crystal; space group; system; functional; remark; result; lab value
tetragonal Ba4Zr3TiO12; P4/mmm; pressure: 2 GPa; GGA-PBEsol; doubtful; orientationally averaged effective hole mass (harmonic average) 1.376 m_0; -
rhombohedral Fr4CdP2; R-3m; -; r²SCAN; -; "lattice parameter a 6.362 Å; unit-cell parameter c 28.68 Å; density 5.285 g cm⁻³; mean distance to the closest neighbouring atom 3.140 Å"; -
face-centered cubic Pt; -; -; EAM (force field); -; "G_Hill 62.15 GPa; Young's modulus (Voigt–Reuss–Hill average) 173.6 GPa; elastic stiffness c11 341.9 GPa; elastic stiffness c12 250.1 GPa; elastic stiffness c44 76.11 GPa; polycrystalline Poisson's ratio ν (Hill average) 0.397"; shear modulus = 60.8 GPa (293 K), Young's modulus = 167 GPa (thin rod), C11 = 347 GPa (fcc), C12 = 251 GPa (cubic, single crystal, 298 K), C44 = 73.4 GPa (single crystal, 300 K, inelastic X-ray scattering), Poisson's ratio = 0.39 (298 K)
MgYRh2Sn2; P-3m1; on the lattice of MgYRh2Ge2; DFT-LDA; -; calculated VBM–CBM gap 0.00 eV; -
Ba4SiGe3; Cm; -; r²SCAN; -; "lattice parameter a 10.16 Å; unit-cell parameter b 8.548 Å; unit-cell parameter c 6.542 Å; density 5.045 g cm⁻³; mean distance to the closest neighbouring atom 3.010 Å; conventional unit cell angle β 112.8 degrees"; -
cubic TiGa7; Fm-3m; -; GGA-PBEsol; -; atomic volume 16.4 A^3/atom; -
trigonal Hf3Zr2RuN6; P3m1; -; rSCAN; -; average DOS within approximately ±0.4 eV of the Fermi level 0.304 states/eV per atom; -
tetragonal NbRh2Zn; I4/mmm; +5.4% [001]/[110] shear strain; r²SCAN; -; calculated VBM–CBM gap 0.00 eV; -